Relaxed structures from a DFT study of Zn on Pb's site in PbZrO3 (Pbam)

They can include metastable forms and reference structures, such as a clean host or a free molecule. Learned potentials proposed many of the starting structures, and made any amorphous part.

A periodic cell (O48Pb15ZnZr16, charge -2), relaxed in r2SCAN with forces of up to 0.18 eV/Å left:
80
Lattice="-5.9157 0 8.2202 5.9157 0 8.2202 0 11.8259 0" pbc="T T T"
O -0.186 8.965 1.824
O 0.115 2.878 1.923
Zr 1.382 4.436 2.037
Zr -1.454 7.371 2.074
O -0.002 5.938 2.191
O -0.052 11.78 2.421
Pb 1.787 7.368 4.024
O -1.35 1.814 4.147
O 1.597 4.12 4.113
O -1.657 7.75 4.114
O 1.327 9.968 4.123
Pb -1.21 10.439 4.137
Pb 1.097 1.545 4.204
Pb -1.827 4.362 4.195
O -2.993 5.944 5.789
O -0.029 11.823 5.799
O 2.944 0.02 5.936
O 2.882 5.968 5.85
O -2.867 11.722 5.909
O -0.098 5.851 6.061
Zr 1.54 10.391 6.146
Zr -1.609 1.472 6.21
Zr 4.435 1.49 6.203
O -2.694 3.219 6.241
Zr 1.415 4.466 6.158
Zr -1.449 7.389 6.162
Zr -4.399 10.419 6.16
O 0.2 2.782 6.333
O -3.187 8.713 6.332
O 3.105 3.087 6.373
O -0.176 8.986 6.443
O 2.803 8.804 6.491
O -1.103 1.157 8.223
O 4.488 1.192 8.221
Pb 1.25 1.558 8.221
Pb 4.142 4.334 8.219
Pb -1.76 4.502 8.227
O 1.742 4.698 8.222
O -4.121 4.761 8.224
O 4.147 7.037 8.221
O -1.814 7.066 8.222
Pb 1.77 7.486 8.234
Pb -4.239 7.591 8.229
Pb -1.166 10.295 8.227
Pb 4.72 10.263 8.232
O -4.658 10.419 8.223
O 1.178 10.744 8.219
Zn -4.373 1.612 8.275
O 2.824 8.828 9.943
O -0.154 8.964 9.988
O 0.215 2.77 10.116
O 3.125 3.107 10.076
O -3.167 8.729 10.097
Zr -1.615 1.466 10.231
Zr 4.429 1.486 10.241
O -2.68 3.232 10.198
Zr 1.417 4.476 10.288
Zr -1.453 7.396 10.288
Zr -4.403 10.408 10.29
Zr 1.535 10.39 10.302
O -0.129 5.823 10.372
O 2.914 0.048 10.495
O 2.864 5.986 10.586
O -2.881 11.728 10.552
O -0.045 11.814 10.645
O -3.009 5.953 10.652
Pb 1.1 1.542 12.224
Pb -1.815 4.356 12.248
O -1.358 1.811 12.291
O 1.6 4.123 12.328
O -1.66 7.744 12.332
O 1.339 9.972 12.323
Pb -1.23 10.455 12.334
Pb 1.774 7.376 12.454
O -0.039 11.794 14.013
O 0.032 5.97 14.252
Zr 1.386 4.429 14.412
Zr -1.445 7.373 14.376
O 0.07 2.921 14.501
O -0.2 8.986 14.613

A periodic cell (O48Pb15ZnZr16), relaxed in r2SCAN with forces of up to 0.16 eV/Å left:
80
Lattice="-5.9157 0 8.2202 5.9157 0 8.2202 0 11.8259 0" pbc="T T T"
O 0.31 2.722 1.769
O -0.147 8.944 1.777
Zr 1.469 4.458 2.053
Zr -1.415 7.359 2.063
O -0.032 5.846 2.175
O -0.058 11.756 2.452
Pb 1.17 1.45 4.116
O -1.286 1.858 4.101
O 1.602 4.062 4.096
Pb -1.786 4.419 4.118
Pb 1.818 7.41 4.093
O -1.624 7.724 4.108
O 1.33 9.969 4.109
Pb -1.163 10.368 4.138
O -2.987 5.936 5.787
O 2.93 5.919 5.807
O -0.021 11.797 5.785
O -2.939 0.002 5.946
O 2.92 0.028 5.968
O -0.046 5.857 6.035
Zr 4.368 1.427 6.132
Zr 1.431 4.44 6.139
Zr -1.539 1.472 6.17
Zr -1.421 7.368 6.166
Zr 1.535 10.345 6.154
Zr -4.376 10.407 6.176
O -2.684 3.155 6.33
O 0.239 2.771 6.385
O 3.189 3.101 6.351
O -3.136 8.745 6.382
O 2.797 8.744 6.417
O -0.167 8.979 6.421
O -1.18 1.161 8.218
O 4.676 1.172 8.217
Pb 1.237 1.533 8.217
Zn -5.381 2.136 8.218
Pb -1.706 4.394 8.214
Pb 4.105 4.45 8.216
O -4.108 4.737 8.217
O 1.779 4.719 8.217
O -1.783 7.04 8.218
O 4.126 7.013 8.217
Pb 1.762 7.45 8.22
Pb -4.181 7.505 8.221
Pb -1.192 10.292 8.218
Pb 4.767 10.265 8.219
O -4.698 10.645 8.217
O 1.185 10.691 8.216
O -3.128 8.754 10.046
O 2.804 8.753 10.013
O -0.16 8.974 10.011
O 0.244 2.768 10.053
O 3.195 3.107 10.088
O -2.678 3.163 10.103
Zr 4.367 1.425 10.301
Zr -1.54 1.472 10.265
Zr 1.432 4.443 10.294
Zr -1.422 7.372 10.27
Zr 1.535 10.345 10.28
Zr -4.376 10.405 10.26
O -0.057 5.847 10.397
O -2.948 0.011 10.491
O 2.913 0.034 10.466
O -2.992 5.941 10.646
O 2.925 5.926 10.627
O -0.026 11.795 10.649
Pb 1.166 1.456 12.31
O -1.286 1.86 12.333
O 1.601 4.061 12.337
Pb -1.781 4.42 12.309
O -1.624 7.721 12.328
O 1.331 9.969 12.325
Pb -1.164 10.367 12.302
Pb 1.818 7.409 12.356
O -0.056 11.756 13.981
O -0.025 5.851 14.258
Zr 1.471 4.457 14.38
Zr -1.414 7.358 14.374
O 0.308 2.723 14.667
O -0.152 8.947 14.655

A periodic cell (O96Pb31ZnZr32), relaxed in r2SCAN:
160
Lattice="0 11.8259 -8.2202 0 -11.8259 -8.2202 -11.8314 0 -8.2202" pbc="T T T"
Zr -10.319 -1.396 -22.631
O -8.877 0.037 -22.371
O -10.484 -1.808 -20.58
Pb -10.645 1.441 -20.561
O -10.255 4.06 -20.584
O -5.932 -0.002 -18.882
O -8.882 0.022 -18.661
Zr -10.283 -1.466 -18.51
Zr -7.444 1.48 -18.506
Zr -10.404 4.446 -18.512
Zr -10.404 -7.471 -18.445
O -5.697 2.817 -18.263
O -8.668 3.118 -18.288
O -9.048 -3.078 -18.244
O -6.086 -2.832 -18.243
O -11.623 2.81 -18.244
Zn -11.165 -10.454 -16.442
Pb -7.603 -7.408 -16.444
O -9.985 -7.018 -16.443
O -7.687 -4.777 -16.443
Pb -10.074 -4.41 -16.442
Pb -7.113 -1.529 -16.442
O -10.642 -1.131 -16.443
O -4.724 -1.11 -16.444
O -1.371 1.119 -16.443
O -7.088 1.165 -16.443
Pb -10.605 1.541 -16.444
Pb -4.695 1.535 -16.442
Pb -7.663 4.395 -16.443
O -10.049 4.733 -16.443
O -7.689 7.024 -16.443
Pb -10.114 7.453 -16.442
O -11.48 -9.213 -14.833
O -3.09 -3.03 -14.659
O -9.044 8.837 -14.743
O -8.585 -8.645 -14.562
O -9.044 -3.075 -14.644
O -6.081 -2.836 -14.645
O -11.619 2.807 -14.643
O -5.694 2.815 -14.622
O -8.665 3.121 -14.597
O -2.702 3.16 -14.565
Zr -7.456 -10.352 -14.396
Zr -10.404 -7.471 -14.44
Zr -4.486 -7.362 -14.388
Zr -7.345 -4.436 -14.378
Zr -10.283 -1.466 -14.376
Zr -4.389 -1.452 -14.37
Zr -7.444 1.48 -14.381
Zr -1.552 1.465 -14.366
Zr -10.404 4.446 -14.375
Zr -4.495 4.468 -14.384
Zr -7.357 7.391 -14.395
O -5.96 -5.94 -14.226
O -8.883 0.024 -14.225
O -2.997 0.048 -14.183
O -5.928 5.929 -14.247
O -8.927 -5.886 -14.014
O -2.98 -5.857 -14.034
O -5.934 -0.004 -14.005
O -8.921 5.962 -14.001
O -2.985 5.961 -14.006
O -0.083 -0.041 -13.937
Pb -4.759 -10.334 -12.352
Pb -7.721 -7.397 -12.394
Pb -10.038 -4.475 -12.368
Pb -7.096 10.387 -12.362
O -7.218 -9.969 -12.335
O -4.289 -7.714 -12.335
Pb -1.796 -7.373 -12.342
Pb -4.108 -4.446 -12.315
O -7.58 -4.053 -12.326
O -1.581 -4.091 -12.34
O -10.484 -1.808 -12.307
O -4.59 -1.835 -12.328
Pb -7.097 -1.437 -12.301
Pb -1.177 -1.444 -12.275
Pb -10.645 1.441 -12.328
Pb -4.759 1.492 -12.317
O -7.218 1.856 -12.331
O -1.283 1.899 -12.332
O -10.255 4.061 -12.302
O -4.29 4.111 -12.332
Pb -7.723 4.428 -12.274
Pb -1.795 4.457 -12.326
Pb -10.039 7.349 -12.296
Pb -4.104 7.386 -12.34
O -7.58 7.773 -12.34
O -4.591 9.991 -12.339
O -8.919 -5.866 -10.666
O -2.985 -5.865 -10.66
O -0.015 -0.011 -10.658
O -8.926 5.938 -10.652
O -5.917 0.005 -10.648
O -2.976 5.964 -10.633
O -8.873 0.032 -10.516
O -2.951 0.02 -10.457
O -0.047 -6.021 -10.378
O -5.925 -5.895 -10.423
O -5.956 5.89 -10.439
O -0.016 5.901 -10.409
Zr -1.551 -10.362 -10.299
Zr -4.495 -7.359 -10.282
Zr -1.401 -4.469 -10.281
Zr -7.357 -4.435 -10.272
Zr -4.368 -1.459 -10.278
Zr -10.32 -1.396 -10.254
Zr -7.456 1.474 -10.27
Zr -1.526 1.491 -10.277
Zr -4.486 4.464 -10.278
Zr -7.346 7.39 -10.287
Zr -1.4 7.401 -10.273
Zr -4.389 10.375 -10.295
O -2.702 -8.667 -10.101
O -8.588 3.178 -10.104
O -3.12 -3.08 -10.039
O -6.1 -2.819 -10.024
O -0.163 -2.841 -10.037
O -5.688 2.812 -10.041
O -2.749 3.124 -10.049
O -3.098 8.788 -10.014
O -9.047 -2.991 -9.926
O -0.123 9.004 -9.891
O -11.481 2.614 -9.83
Pb -1.722 -7.429 -8.222
O -4.111 -7.068 -8.223
O -1.77 -4.785 -8.223
Pb -4.155 -4.362 -8.221
Pb -7.137 -1.55 -8.223
Pb -1.186 -1.538 -8.221
O -4.705 -1.136 -8.223
O -10.692 -0.636 -8.223
O -7.109 1.177 -8.223
O -1.182 1.151 -8.223
Pb -4.697 1.541 -8.224
Pb -1.726 4.419 -8.225
O -4.138 4.785 -8.223
O -1.78 7.043 -8.223
Pb -4.148 7.464 -8.221
Pb -1.299 10.294 -8.22
O -0.119 9.002 -6.557
O -3.115 -3.075 -6.41
O -6.097 -2.821 -6.424
O -0.159 -2.844 -6.409
O -5.684 2.81 -6.405
O -2.744 3.129 -6.394
Zr -1.401 -4.468 -6.165
Zr -4.368 -1.459 -6.168
Zr -1.525 1.491 -6.169
Zr -1.402 7.401 -6.171
O -0.047 -6.021 -6.067
O -2.953 0.023 -5.99
O -0.018 5.899 -6.039
O -5.918 0.005 -5.799
O -0.017 -0.013 -5.788
Pb -1.175 -1.443 -4.168
O -1.582 -4.091 -4.105
O -1.282 1.899 -4.114
O -0.081 -0.039 -2.511
O -2.994 0.044 -2.264

A periodic cell (O96Pb31ZnZr32, charge -1, atomic moments summing to 0.5 μB), relaxed in r2SCAN:
160
Lattice="0 11.8259 -8.2202 0 -11.8259 -8.2202 -11.8314 0 -8.2202" pbc="T T T"
O -8.805 -0.049 -22.342
O -10.224 4.078 -20.557
O -10.497 -1.848 -20.541
Pb -10.663 1.463 -20.548
O -11.819 0.006 -18.878
O -5.911 0.002 -18.873
O -8.869 0.005 -18.656
O -11.825 -5.92 -18.626
Zr -10.398 -7.395 -18.482
Zr -10.288 -1.468 -18.498
Zr -7.443 1.472 -18.498
Zr -10.402 4.456 -18.499
O -8.684 3.091 -18.253
O -11.631 -9.005 -18.18
O -9.046 -3.081 -18.232
O -6.094 -2.827 -18.231
O -11.63 2.82 -18.246
O -5.723 2.82 -18.246
Zn -10.957 -10.022 -16.44
Pb -7.631 -7.419 -16.441
O -9.992 -7.021 -16.44
O -7.688 -4.797 -16.44
Pb -10.077 -4.389 -16.439
Pb -7.121 -1.533 -16.44
O -10.654 -1.126 -16.44
O -4.727 -1.132 -16.44
O -7.094 1.139 -16.44
O -1.188 1.123 -16.44
Pb -10.608 1.54 -16.441
Pb -4.696 1.529 -16.44
Pb -7.672 4.393 -16.441
O -10.054 4.768 -16.44
O -7.698 7.078 -16.44
Pb -10.086 7.51 -16.439
O -10.624 10.528 -16.44
O -11.627 -9.007 -14.7
O -9.043 -3.079 -14.649
O -3.151 -3.099 -14.628
O -6.09 -2.829 -14.65
O -0.205 -2.814 -14.578
O -11.627 2.818 -14.634
O -5.72 2.819 -14.634
O -8.681 3.093 -14.626
O -2.756 3.092 -14.623
O -9.066 8.729 -14.603
O -8.601 -8.643 -14.528
Zr -7.478 -10.354 -14.403
Zr -10.398 -7.395 -14.399
Zr -4.486 -7.384 -14.382
Zr -7.336 -4.44 -14.378
Zr -10.287 -1.468 -14.381
Zr -4.377 -1.463 -14.377
Zr -7.442 1.472 -14.382
Zr -1.517 1.458 -14.395
Zr -4.492 4.444 -14.384
Zr -10.401 4.456 -14.382
Zr -7.337 7.373 -14.377
Zr -10.28 10.399 -14.393
O -11.825 -5.921 -14.255
O -5.931 -5.934 -14.24
O -8.869 0.006 -14.224
O -2.944 -0.005 -14.237
O -5.902 5.921 -14.246
O -8.888 -5.879 -13.998
O -2.966 -5.911 -14.004
O -11.819 0.005 -14.002
O -5.911 0.001 -14.007
O -0.003 -0.02 -13.97
O -8.876 5.918 -14.004
O -2.955 5.91 -14.012
Pb -4.769 -10.354 -12.354
Pb -7.718 -7.403 -12.386
Pb -7.093 10.384 -12.354
O -7.224 -9.992 -12.333
O -4.285 -7.747 -12.329
Pb -1.792 -7.382 -12.325
Pb -10.032 -4.44 -12.315
Pb -4.107 -4.446 -12.323
O -7.54 -4.067 -12.33
O -1.635 -4.094 -12.322
O -10.497 -1.849 -12.339
O -4.576 -1.834 -12.326
Pb -1.138 -1.489 -12.345
Pb -7.094 -1.442 -12.305
Pb -10.664 1.463 -12.335
Pb -4.768 1.472 -12.306
O -7.224 1.833 -12.327
O -1.297 1.856 -12.335
O -10.225 4.079 -12.324
O -4.285 4.08 -12.33
Pb -7.719 4.422 -12.275
Pb -1.792 4.444 -12.335
Pb -10.032 7.386 -12.344
Pb -4.107 7.38 -12.335
O -7.539 7.759 -12.33
O -4.576 9.992 -12.334
O -8.875 -5.908 -10.656
O -8.887 5.947 -10.663
O -2.966 5.914 -10.656
O -2.954 -5.916 -10.648
O -5.908 0.01 -10.65
O -8.803 -0.052 -10.539
O -5.902 -5.904 -10.414
O -2.953 0.008 -10.42
O -5.931 5.893 -10.419
O -0.01 5.906 -10.427
Zr -1.517 -10.368 -10.265
Zr -4.493 -7.382 -10.276
Zr -7.338 -4.453 -10.283
Zr -1.413 -4.453 -10.272
Zr -4.372 -1.464 -10.281
Zr -10.28 -1.426 -10.266
Zr -7.479 1.472 -10.257
Zr -1.522 1.468 -10.282
Zr -4.487 4.442 -10.277
Zr -7.337 7.386 -10.281
Zr -1.424 7.381 -10.279
Zr -4.378 10.363 -10.283
O -9.069 -3.1 -10.058
O -8.603 3.181 -10.133
O -0.208 9.014 -10.082
O -2.758 -8.736 -10.035
O -3.149 -3.098 -10.03
O -6.112 -2.81 -10.029
O -0.184 -2.822 -10.023
O -5.702 2.8 -10.04
O -2.751 3.1 -10.039
O -3.154 8.725 -10.033
Pb -1.738 -7.448 -8.221
O -4.131 -7.06 -8.22
O -1.782 -4.772 -8.22
Pb -4.172 -4.381 -8.219
Pb -7.115 -1.539 -8.219
Pb -1.202 -1.528 -8.219
O -4.735 -1.14 -8.22
O -1.171 1.145 -8.22
O -7.075 1.152 -8.22
Pb -4.689 1.523 -8.221
Pb -1.736 4.383 -8.221
O -4.133 4.766 -8.22
O -1.776 7.055 -8.22
Pb -4.175 7.45 -8.219
Pb -1.179 10.309 -8.219
O -3.146 -3.096 -6.41
O -6.11 -2.811 -6.411
O -0.182 -2.824 -6.417
O -5.699 2.799 -6.399
O -2.748 3.102 -6.399
Zr -1.413 -4.453 -6.168
Zr -4.372 -1.464 -6.159
Zr -1.522 1.468 -6.158
Zr -1.423 7.381 -6.16
O -2.953 0.009 -6.02
O -0.01 5.905 -6.013
O -5.909 0.01 -5.79
O -1.635 -4.094 -4.118
Pb -1.138 -1.489 -4.094
O -1.298 1.856 -4.105
O -0.002 -0.018 -2.47
O -2.943 -0.007 -2.202

A periodic cell (O48Pb15ZnZr16), relaxed in r2SCAN with forces of up to 0.18 eV/Å left:
80
Lattice="-5.9157 0 8.2202 5.9157 0 8.2202 0 11.8259 0" pbc="T T T"
O 0.36 2.687 1.721
O -0.093 8.925 1.733
Zr -1.373 7.347 2.041
O -0.018 5.81 2.145
O -0.029 11.751 2.443
Pb 1.202 1.428 4.077
O -1.251 1.861 4.086
O 1.634 4.057 4.074
Pb -1.76 4.394 4.102
Pb 1.853 7.368 4.116
O -1.588 7.717 4.089
O 1.37 9.963 4.083
Pb -1.129 10.356 4.136
O -2.963 5.933 5.778
O 2.962 5.921 5.786
O 0.018 11.794 5.766
O -2.908 0.001 5.918
O 2.962 0.014 5.943
O 0.007 5.862 6.01
Zr 1.469 4.422 6.124
Zr 1.573 10.336 6.136
Zr -1.497 1.462 6.153
Zr -4.416 4.428 6.156
Zr -1.393 7.352 6.15
Zr -4.34 10.397 6.167
O -2.646 3.148 6.308
O 3.233 3.1 6.326
O 0.268 2.773 6.381
O 2.829 8.728 6.386
O -3.084 8.762 6.409
O -0.135 8.972 6.387
O 4.688 1.145 8.201
O -1.154 1.151 8.2
Pb 1.263 1.514 8.198
Zn -5.306 1.957 8.204
Pb -1.657 4.382 8.197
Pb 4.174 4.423 8.202
O -4.054 4.734 8.199
O 1.827 4.712 8.2
O -1.731 7.016 8.201
O 4.159 7.005 8.2
Pb 1.798 7.431 8.206
Pb -4.135 7.473 8.204
Pb -1.165 10.261 8.206
Pb 4.788 10.258 8.203
O 1.229 10.676 8.198
O -4.693 10.752 8.198
O 0.278 2.761 10.024
O 2.846 8.743 10.004
O -3.065 8.78 9.973
O -0.118 8.958 9.999
O 3.24 3.111 10.079
O -2.636 3.159 10.095
Zr -1.5 1.459 10.246
Zr -4.419 4.435 10.242
Zr -4.343 10.393 10.232
Zr 4.402 1.42 10.291
Zr 1.466 4.428 10.275
Zr -1.396 7.359 10.255
Zr 1.573 10.334 10.264
O 2.945 0.031 10.447
O -0.019 5.84 10.384
O -2.927 0.018 10.486
O -2.977 5.947 10.62
O 2.945 5.934 10.612
O 0.008 11.785 10.631
Pb 1.208 1.433 12.308
O -1.245 1.863 12.315
O 1.63 4.053 12.325
Pb -1.754 4.407 12.27
Pb 1.856 7.37 12.315
O -1.586 7.716 12.313
O 1.371 9.965 12.315
Pb -1.131 10.357 12.281
O -0.022 11.753 13.951
Zr -1.514 1.417 14.331
O -0.001 5.823 14.253
Zr -1.369 7.347 14.361
O 0.354 2.687 14.688
O -0.103 8.938 14.66

A periodic cell (O48Pb15ZnZr16), relaxed in r2SCAN with forces of up to 0.18 eV/Å left:
80
Lattice="-5.9157 0 8.2202 5.9157 0 8.2202 0 11.8259 0" pbc="T T T"
O 0.415 2.597 1.708
O -0.06 8.915 1.666
Zr -1.388 7.345 2.064
O -0.056 5.784 2.152
O -0.069 11.785 2.382
Pb 1.201 1.442 4.1
O -1.283 1.879 4.099
O 1.627 4.08 4.079
Pb 1.827 7.268 4.134
O -1.588 7.765 4.095
O 1.357 10.014 4.101
Pb -1.794 4.43 4.182
Pb -1.182 10.368 4.244
O 0.005 0.014 5.794
O -2.963 5.973 5.785
O 2.944 5.957 5.803
O -2.9 11.809 5.909
O 2.965 0.021 5.988
O 0.012 5.91 5.994
Zr 1.454 4.429 6.149
Zr -1.531 1.482 6.167
Zr 4.436 1.481 6.207
Zr -1.406 7.381 6.166
Zr -4.384 10.424 6.185
Zr 1.57 10.378 6.176
O -2.696 3.166 6.299
O 0.204 2.829 6.395
O 3.156 3.098 6.37
O -3.116 8.803 6.447
O -0.184 9.038 6.368
O 2.844 8.793 6.463
O -1.191 1.192 8.209
Pb 1.225 1.52 8.199
Pb -1.683 4.407 8.201
Pb 4.198 4.381 8.187
O 1.806 4.742 8.213
O -4.065 4.779 8.207
O -1.729 7.029 8.21
O 4.161 7.018 8.217
Pb -4.161 7.412 8.198
Pb 1.802 7.443 8.249
Pb 4.628 10.207 8.247
Pb -1.194 10.269 8.242
O 1.201 10.712 8.222
O -4.705 11.03 8.23
O 4.685 1.179 8.252
Zn -5.163 1.018 8.804
O -3.044 8.835 9.947
O 2.9 8.848 9.955
O -0.1 8.93 9.994
O 0.264 2.772 10.081
O -2.627 3.215 10.116
O 3.236 3.181 10.08
Zr -4.465 4.375 10.214
Zr -1.552 1.455 10.258
Zr 4.299 1.457 10.325
Zr 1.446 4.458 10.273
Zr -1.422 7.369 10.282
Zr -4.385 10.317 10.304
Zr 1.525 10.342 10.302
O -3.078 0.112 10.422
O -0.067 5.835 10.403
O 2.841 0.097 10.461
O -3.027 5.977 10.626
O 2.889 6.027 10.605
O -0.094 11.76 10.623
Pb -1.778 4.351 12.245
Pb 1.117 1.526 12.34
O -1.357 1.827 12.311
O 1.656 4.13 12.325
O -1.603 7.751 12.335
O 1.337 9.995 12.349
Pb 1.808 7.322 12.39
Pb -1.18 10.428 12.351
O -0.042 11.795 13.953
O 0.057 5.936 14.274
Zr 1.427 4.383 14.416
Zr -1.383 7.37 14.377
O 0.178 2.822 14.492
O -0.126 8.991 14.742

A periodic cell (O96Pb31ZnZr32, charge -2), relaxed in r2SCAN with forces of up to 0.10 eV/Å left:
160
Lattice="0 11.8259 -8.2202 0 -11.8259 -8.2202 -11.8314 0 -8.2202" pbc="T T T"
O -8.771 -0.09 -22.315
O -10.504 -1.85 -20.55
Pb -10.716 1.541 -20.575
O -10.184 4.116 -20.548
O -5.907 0.004 -18.881
O -8.859 -0.001 -18.657
O -11.802 -5.894 -18.647
Zr -10.417 -7.411 -18.484
Zr -10.293 -1.454 -18.514
Zr -7.446 1.476 -18.513
Zr -10.4 4.466 -18.504
O -11.634 2.823 -18.278
O -9.039 -3.067 -18.222
O -6.076 -2.838 -18.214
O -5.738 2.831 -18.25
O -8.694 3.083 -18.236
Pb -10.607 1.547 -16.45
Pb -7.63 -7.369 -16.449
O -10.012 -7.049 -16.449
O -7.697 -4.825 -16.449
Pb -10.086 -4.382 -16.448
Pb -7.112 -1.522 -16.449
O -10.652 -1.114 -16.448
O -4.707 -1.099 -16.45
O -7.089 1.146 -16.448
O -1.351 1.176 -16.448
Pb -4.687 1.526 -16.449
Pb -7.675 4.384 -16.45
O -10.055 4.774 -16.449
O -7.689 7.106 -16.449
Pb -10.079 7.538 -16.446
O -10.605 10.468 -16.449
O -9.032 -3.062 -14.678
O -3.135 -3.078 -14.659
O -6.069 -2.843 -14.689
O -8.688 3.089 -14.66
O -0.208 -2.813 -14.577
O -11.628 2.819 -14.619
O -5.731 2.825 -14.645
O -2.768 3.103 -14.606
O -9.066 8.738 -14.605
O -8.574 -8.604 -14.47
Zr -7.49 -10.354 -14.429
O -11.712 -8.941 -14.442
Zr -10.418 -7.408 -14.413
Zr -4.487 -7.38 -14.394
Zr -7.34 -4.429 -14.383
Zr -10.294 -1.456 -14.382
Zr -4.366 -1.449 -14.38
Zr -7.448 1.475 -14.386
Zr -1.49 1.47 -14.439
Zr -4.498 4.441 -14.39
Zr -10.4 4.466 -14.394
Zr -7.341 7.376 -14.382
Zr -10.279 10.392 -14.386
O -5.96 -5.956 -14.267
O -11.809 -5.899 -14.25
O -5.883 5.945 -14.278
O -8.866 0.006 -14.238
O -2.941 -0.004 -14.193
O -8.901 -5.861 -14.001
O -2.982 -5.897 -14.023
O -5.912 0.001 -14.017
O -0.007 -0.018 -14.006
O -8.877 5.934 -14.044
O -2.953 5.909 -14.022
Pb -4.764 -10.358 -12.372
Pb -7.715 -7.417 -12.439
Pb -1.157 -1.456 -12.378
O -10.183 4.117 -12.35
Pb -1.785 4.387 -12.386
Pb -4.101 7.372 -12.35
Pb -7.116 10.41 -12.38
O -7.234 -9.996 -12.349
O -4.289 -7.738 -12.338
Pb -1.783 -7.451 -12.289
Pb -10.04 -4.465 -12.322
Pb -4.101 -4.455 -12.314
O -7.532 -4.065 -12.343
O -1.65 -4.08 -12.327
O -10.503 -1.85 -12.346
O -4.565 -1.838 -12.335
Pb -7.118 -1.414 -12.292
Pb -10.715 1.537 -12.329
Pb -4.764 1.468 -12.311
O -7.235 1.827 -12.328
O -1.353 1.816 -12.318
O -4.289 4.088 -12.339
Pb -10.042 7.358 -12.348
O -7.531 7.761 -12.336
O -4.564 9.986 -12.343
Pb -7.716 4.408 -12.243
O -2.95 -5.919 -10.652
O -5.916 0.013 -10.671
O -0.002 -0.002 -10.655
O -2.977 5.924 -10.658
O -8.898 5.962 -10.679
O -8.874 -5.895 -10.633
O -8.771 -0.09 -10.579
O -5.877 -5.874 -10.403
O -2.971 0.008 -10.404
O -5.955 5.876 -10.41
O -0.009 5.912 -10.44
Zr -4.498 -7.386 -10.287
Zr -7.342 -4.45 -10.296
Zr -1.406 -4.454 -10.28
Zr -4.383 -1.47 -10.29
Zr -10.28 -1.432 -10.289
Zr -1.537 1.462 -10.285
Zr -4.49 4.442 -10.284
Zr -7.342 7.396 -10.294
Zr -1.428 7.379 -10.289
Zr -4.366 10.378 -10.296
Zr -1.487 -10.358 -10.236
Zr -7.489 1.474 -10.248
O -11.721 2.894 -10.236
O -8.578 3.219 -10.208
O -2.772 -8.727 -10.073
O -9.072 -3.091 -10.075
O -5.706 2.795 -10.06
O -0.215 9.02 -10.101
O -3.154 -3.103 -10.033
O -6.121 -2.796 -10.042
O -0.178 -2.827 -10.011
O -2.756 3.107 -10.039
O -3.146 8.737 -10.025
Pb -1.75 -7.485 -8.231
O -4.117 -7.07 -8.228
O -1.783 -4.797 -8.228
Pb -4.172 -4.402 -8.227
Pb -7.123 -1.554 -8.227
Pb -1.197 -1.521 -8.227
O -4.75 -1.138 -8.229
O -7.02 1.133 -8.228
O -1.16 1.152 -8.228
Zn -10.276 1.51 -8.212
Pb -4.678 1.523 -8.227
Pb -1.739 4.389 -8.229
O -4.136 4.761 -8.229
O -1.76 7.054 -8.228
Pb -4.176 7.474 -8.223
Pb -1.166 10.299 -8.223
O -3.146 -3.096 -6.429
O -6.116 -2.799 -6.417
O -0.172 -2.832 -6.446
O -5.703 2.793 -6.397
O -2.75 3.111 -6.414
Zr -1.41 -4.451 -6.176
Zr -4.383 -1.471 -6.167
Zr -1.537 1.46 -6.172
Zr -1.429 7.377 -6.164
O -2.976 0.011 -6.052
O -0.012 5.907 -6.018
O -5.917 0.013 -5.785
O -0.005 -0.004 -5.8
O -1.652 -4.079 -4.128
Pb -1.16 -1.456 -4.071
O -1.355 1.82 -4.139
O -0.003 -0.013 -2.456
O -2.931 -0.013 -2.266

A periodic cell (O48Pb15ZnZr16), relaxed in HSE06:
80
Lattice="-5.9157 0 8.2202 5.9157 0 8.2202 0 11.8259 0" pbc="T T T"
O 0.341 2.625 1.618
O -0.086 8.931 1.68
Zr 1.406 4.363 1.994
O -0.068 5.789 2.11
Zr -1.384 7.349 2.052
O -0.102 11.757 2.482
Pb 1.149 1.441 4.144
O -1.273 1.873 4.103
O 1.578 4.12 4.069
Pb 1.849 7.307 4.098
O -1.623 7.698 4.096
O 1.353 10.041 4.085
Pb -1.832 4.378 4.193
Pb -1.166 10.402 4.174
O -3.032 5.98 5.833
O 2.878 5.994 5.832
O -0.035 11.802 5.798
O -2.955 0.04 5.933
O 2.898 0.059 5.959
O -0.066 5.85 6.043
Zr 4.362 1.45 6.144
Zr 1.428 4.447 6.141
Zr 1.559 10.347 6.144
Zr -1.544 1.475 6.167
Zr -1.42 7.372 6.162
Zr -4.388 10.429 6.173
O 3.205 3.14 6.296
O -2.67 3.183 6.282
O 0.247 2.782 6.36
O 2.865 8.808 6.443
O -0.14 8.967 6.394
O -3.091 8.853 6.494
O 4.537 1.146 8.218
O -1.213 1.237 8.218
Zn -5.271 1.388 8.218
Pb 1.19 1.54 8.215
Pb -1.718 4.426 8.216
Pb 4.147 4.373 8.217
O -4.057 4.738 8.217
O 1.78 4.666 8.218
O 4.141 7.024 8.217
O -1.728 7.054 8.218
Pb -4.134 7.454 8.22
Pb 1.83 7.463 8.22
Pb -1.16 10.232 8.218
Pb 4.694 10.223 8.219
O 1.218 10.676 8.216
O -4.774 11.15 8.217
O -3.088 8.857 9.94
O 2.871 8.814 9.987
O -0.136 8.963 10.036
O 0.252 2.779 10.077
O 3.208 3.146 10.141
O -2.667 3.187 10.152
Zr 4.361 1.449 10.29
Zr -1.545 1.476 10.267
Zr 1.427 4.448 10.292
Zr -1.421 7.373 10.274
Zr 1.558 10.346 10.291
Zr -4.389 10.43 10.261
O -0.072 5.845 10.392
O -2.96 0.046 10.504
O 2.893 0.064 10.472
O -3.037 5.983 10.601
O 2.873 6 10.602
O -0.039 11.8 10.637
Pb -1.831 4.385 12.237
Pb 1.149 1.444 12.286
O -1.271 1.874 12.331
Pb 1.847 7.305 12.346
O -1.623 7.696 12.339
O 1.355 10.04 12.348
Pb -1.166 10.405 12.265
O 1.58 4.122 12.365
O -0.101 11.756 13.95
O -0.064 5.791 14.321
Zr 1.407 4.362 14.441
Zr -1.383 7.349 14.383
O 0.34 2.625 14.817
O -0.087 8.932 14.754
